Computed values

Ti6O [P-31m], +1% uniaxial strain along [11-20] by HISS -> volume 15.0 Å^3/atom; vs measured: unstrained Ti6O (P-31m): volume 15.43 Å³/atom (diffraction)
monoclinic ordered ScAgAl₀.₅In₀.₅ [Pm] by PBEsol (remark: doubtful: it relaxed to a cell whose proportions differ from the given one's by over 8%) -> volume 19.3 Å^3/atom
tetragonal CoO [P4₂/mmc] by SevenNet-0 (machine-learned potential) -> volume 11.9 Å^3/atom; vs measured: CoO (Fm-3m): volume 9.65 Å³/atom (diffraction)
LiHgBr3 [C2/m] by CHGNet 0.3.0+D3(BJ) (machine-learned potential) -> volume 28.5 Å^3/atom
orthorhombic HgAg₂SiS₄ [Pmn2₁] by r²SCAN -> volume 22.4 Å^3/atom
orthorhombic Al₅TaTi₂ [Pmmm] by MS-B86bl -> volume 16.1 Å^3/atom
monoclinic WAs₂ [C2/m], -1.2% (010) biaxial strain by r²SCAN -> volume 16.8 Å^3/atom
tetragonal Ru₂ScSi₂ [I4/mmm] by MACE-MPA-0 (machine-learned potential) -> volume 16.0 Å^3/atom
triclinic CaBa₂B₂Se₄O₂ [P1̄] by r²SCAN -> volume 23.7 Å^3/atom
orthorhombic RuTi [Pnma] by vdW-DF-cx -> volume 14.6 Å^3/atom; vs measured: RuTi (Pm-3m): volume 14.47 Å³/atom (diffraction)
SnGeO4 [Cmmm], -1.5% biaxial strain in the (001) plane by rigid-ion Morse (force field) -> volume 10.4 Å^3/atom
MgGaTlSe2Te2 [C2] by HSE06 -> volume 31.1 Å^3/atom